WPtRh (I4mm) by r2SCAN → mean atomic volume 14.9 Å³/atom
Cu3N (P6322) by PBEsol → mean atomic volume 10.6 Å³/atom [experiment: Cu3N (Pm-3m): volume = 13.87 Å³/atom (diffraction)]
rock-salt CsBr by PET-OMAD-S (machine-learned potential) → mean atomic volume 46.4 Å³/atom
Y$_2$CoCuC (P4/mmm) by PET-OMat-S (machine-learned potential) → mean atomic volume 17.5 Å³/atom
MgZn3Se3Te (P3m1), +0.5% biaxial strain in the (11-20) plane by HSE06 → mean atomic volume 25.6 Å³/atom
Cu$_4$Sn (I4/m) by HSE06 → mean atomic volume 13.9 Å³/atom
PbSe (R$\bar{3}$m) by rVV10 → mean atomic volume 32.5 Å³/atom [experiment: PbSe (Fm-3m): volume = 28.67 Å³/atom (298 K, diffraction)]
Te$_5$Se (P1) by PBEsol → mean atomic volume 30.6 Å³/atom
TlF (P4/nmm), under 2 GPa pressure by vdW-DF3-opt2 → mean atomic volume 19.7 Å³/atom [experiment: TlF (P4/nmm) at ambient pressure: volume = 21.91 Å³/atom (diffraction)]
CsAuMgTe$_2$ (Cmme) by r2SCAN+rVV10 → mean atomic volume 35.0 Å³/atom
NbAg$_3$ (P4/nmm) by PBEsol (remark: doubtful: two programs disagree under PBEsol) → mean atomic volume 17.1 Å³/atom
InGa$_4$PAs$_4$ (R3m), +0.75% isotropic strain within the (0001) plane by GFN1-xTB (tight binding) → mean atomic volume 24.2 Å³/atom
BiGaF$_6$ (R$\bar{3}$) by r2SCAN+D3(BJ)-ATM → mean atomic volume 14.2 Å³/atom
SrPbCu2As2 (P-3m1) by r2SCAN+SOC → mean atomic volume 21.9 Å³/atom
AgCu$_2$Al (P4/mmm) by PET-OMAD-S (machine-learned potential) → mean atomic volume 13.4 Å³/atom
BaSrPt$_2$O$_6$ (Amm2) by PBEsol → mean atomic volume 12.9 Å³/atom
Al$_4$NAsSb$_2$ (R3m) by PET-OMAD-S (machine-learned potential) → mean atomic volume 22.3 Å³/atom
BaSrHf2O6 (Imm2) by HSE06 → mean atomic volume 14.1 Å³/atom
InGaN$_2$ (P$\bar{4}$m2) by r2SCAN → mean atomic volume 13.4 Å³/atom
Ag3BiSe4 (P-43m) by WC → mean atomic volume 27.4 Å³/atom
MgAu$_2$Al (Fm$\bar{3}$m) by AM05 → mean atomic volume 16.6 Å³/atom
Ba2SrAg (P4/mmm) by rMS-RPBEl → mean atomic volume 48.9 Å³/atom
AgCuSn (P$\bar{6}$m2) by r2SCAN+D3(BJ) → mean atomic volume 17.9 Å³/atom
Zr$_2$MoAu (P4/mmm) by HSEsol → mean atomic volume 18.6 Å³/atom